First-principles data

Calculations on substitutional cadmium on the molybdenum site (10-fold site) in Al₄Mo (Cm, #8) (1 of 6 replaced) with DFT (PBEsol) yield an energy of substitution of 2.52 eV. Calculations on Pd₄Ca₂PAs₃ (P4̄m2, #115) with DFT (r2SCAN) yield an electronic density of states near the Fermi level (within about 0.4 eV) of 0.441 states/eV per atom. With PET-OMat-S (machine-learned potential), we obtain for substitutional lead on the sodium site in Au₃Na₂KAs₂ (R3̄m, #166) (1 of 8 replaced) an energy of substitution of 1.33 eV. Calculations on a neutral arsenic-site vacancy (site 3 of 4) in In₂PAs (Cm, #8) (32-atom host supercell, chemical potentials taken from the elemental phases) with hybrid DFT (HSE06) (remark: doubtful: it includes the strain energy of another functional's geometry) yield a formation energy E_f of 3.06 eV. Calculations on NaKGe₂As₂ (P3m1, #156) with LAK yield an effective mass of electrons of 0.28 m_e. With DFT (PBEsol), we obtain for a Zn₂MgSr(112̄0) slab (R3̄m, #166) (4.6 Å thick layer) a calculated energy gap of 0.00 eV. With HISS, we obtain for neutral niobium on the titanium site in NbTiSi₂As₂ (P4mm, #99) (24 atoms per supercell) an electronic density of states near the Fermi level (within about 0.4 eV) of 0.215 states/eV per atom. Calculations on Ga substituting for Si (site 2 of 3) in BaSi6 (Cmcm) (1 in 36) with hybrid DFT (HSE06) yield an electronic density of states near the Fermi level (within about 0.4 eV) of 0.228 states/eV per atom. With DFT (r2SCAN), we obtain for Ca2SnTe3 (Immm) a directional harmonic mean hole mass ⟨1/m_h*⟩⁻¹ of 0.303 m_e. With DFT (PBEsol), we obtain for substitutional sulfur on the oxygen site in H₄CrO₂Cl₂ (C2/m, #12) (1 of 6 replaced) (remark: not the ground state; doubtful: the cell's symmetry or starting geometry may have kept it from a lower structure) an a of 7.793 angstrom, a unit cell dimension b of 8.616 angstrom, a lattice parameter c of 3.840 angstrom and a ΔV_atom/V_atom of 4.840 %. With DFT (r2SCAN), we obtain for Ni₇Pt₂Fe₃ (P4/mmm, #123) an a of 3.625 angstrom and a lattice parameter c of 10.78 angstrom. With DFT (PBEsol), we obtain for substitutional copper on the zinc site (site 3 of 6) in zinc selenide (ZnSe) (Cm, #8) (1 of 18 replaced) (remark: doubtful) a M_tot per cell of 0.332 μB and a highest spin moment of any atom of 0.093 μB. Calculations on an Ag₂MgSiTe₄(100) slab (I4̄2m, #121) (6.3 Å thick layer) with DFT (r2SCAN) (remark: doubtful: the cells may differ in a second way, such as a distortion that only some of them made, so their differences needn't come from the stated change) yield a γ_surf of 0.18 J/m2. Calculations on substitutional bismuth on the tellurium site (site 1 of 3) in Ca₆SeTe₅ (C2/m, #12) (1 of 20 replaced) with r2SCAN+D3(BJ) (remark: doubtful: it includes the strain energy of another functional's geometry) yield an energy of substitution of 2.92 eV. With PET-OMAD-S (machine-learned potential), we obtain for MgCa₂Sr₂ (I4/mmm, #139) a C44 of 15.65 GPa, a Poisson's ratio (Hill) of 0.274, a polycrystalline longitudinal sound velocity of 3.496 km/s, a polycrystalline shear wave velocity of 1.950 km/s and a θ_D from elastic constants of 187.9 K. With DFT (r2SCAN), we obtain for a SnGe₃(110) slab (I4̄2d, #122) (slab thickness 6.3 Å, H-passivated) a VBM depth below vacuum of 4.72 eV. Calculations on a (110)-oriented slab of Zn₂PdNb (~8 Å thick, indexed on the ordered crystal's axes, outermost Nb replaced by Ta) with DFT (PBEsol) yield an electronic density of states near the Fermi level (within about 0.2 eV) of 0.704 states/eV per atom. Calculations on substitutional tin on the palladium site in padmaite (BiPdSe) (1 of 8 replaced) with MACE-MPA-0 (machine-learned potential) yield an energy of substitution of 0.92 eV. Calculations on the (100) surface of Cu2GeS3 (Imm2) (7.5 Å film) with DFT (r2SCAN) yield a VBM depth below vacuum of 5.30 eV. Calculations on a neutral lanthanum-site vacancy (20-fold site) in Al₇Ag₂La₃ (R3̄m, #166) (48 atoms per supercell) with AM05 yield an electronic density of states near the Fermi level (within about 0.4 eV) of 0.455 states/eV per atom. When Cd0.5Zn0.5S0.5Se0.5 (wurtzite, P63mc) is measured, the band gap is 2.43 eV (film, 300 K, optical transmission). Calculations on a ZnCdSSe(100) slab (Pmn2₁, #31) (4.0 Å thick layer) with HISS yield a calculated minimum direct band gap of 3.898 eV. With hybrid DFT (HSE06), we obtain for a neutral mercury-site vacancy in Hg₂CdS₃ (I4̄m2, #119) (30 atoms per supercell) (remark: doubtful: the moment doesn't fit the electron count, so bands are partly filled on this k-mesh) a calculated largest eigenvalue gap in the neighborhood of the Fermi level of 0.973 eV, a calculated energy of the lowest unoccupied state relative to the highest occupied state of 0.000 eV, a M_tot per cell of 1.25 μB and a highest spin moment of any atom of 0.148 μB. Calculations on neutral gallium on the indium site (site 1 of 4) in Ga₂In₂P₃As (P1, #1) (32-atom host supercell, chemical potentials taken from the elemental phases) with PET-OMat-S (machine-learned potential) yield a formation energy E_f of -0.34 eV. Calculations on a PdSrAs(112̄0) slab (P6₃/mmc, #194) (4.2 Å thick layer) with DFT (PBEsol) yield a γ_surf of 1.04 J/m2. Calculations on an AgZrMg(100) slab (P4/nmm, #129) (11.5 Å thick layer) with HSE12 yield an electronic density of states near the Fermi level (within about 0.2 eV) of 0.390 states/eV per atom. With mBEEF, we obtain for a neutral Sb-on-As antisite (site 3 of 7) in Ga7AlAs7Sb (R3m) (48-atom cell, from the pure elements) (remark: doubtful: it includes the strain energy of another functional's geometry) a formation energy E_f of 0.90 eV. Calculations on Zr₂Sc₂Se₅S (Pm, #6) with DFT (r2SCAN) yield a mass density of 4.847 g/cc, a mean NN distance of 2.660 angstrom, an a of 6.553 angstrom, a unit cell dimension b of 6.402 angstrom, a lattice parameter c of 6.562 angstrom and a lattice parameter β (conventional cell) of 119.5 °. Calculations on substitutional zirconium on the gadolinium site in AlNiGd (P6̄2m, #189) (1 of 9 replaced) with HISS yield an electronic density of states near the Fermi level (within about 0.4 eV) of 0.504 states/eV per atom, a spin polarization near E_F of 3.53 %, a M_tot per cell of 59.14 μB and a highest spin moment of any atom of 7.162 μB. Calculations on RuCr₃V₄ (Pmmm, #47) with SevenNet-l3i5 (machine-learned potential) yield a volume of 12.8 A^3/atom. Calculations on CuAg₃Co₂ (P3m1, #156) with DFT (PBEsol) yield a lowest optical phonon frequency at Γ (imaginary shown as negative) of 42.22 cm^-1. With PBEsol+DMFT, we obtain for a neutral iron-site vacancy in GaFeMn₂C (P4/mmm, #123) (30 atoms per supercell) a highest long-lived on-site d-electron moment in the paramagnetic (PM) phase of 2.554 μB and a largest unscreened (instantaneous) d-shell local moment of 3.003 μB. With DFT (r2SCAN), we obtain for In2BiS4 (Imma) a calculated energy gap of 0.00 eV.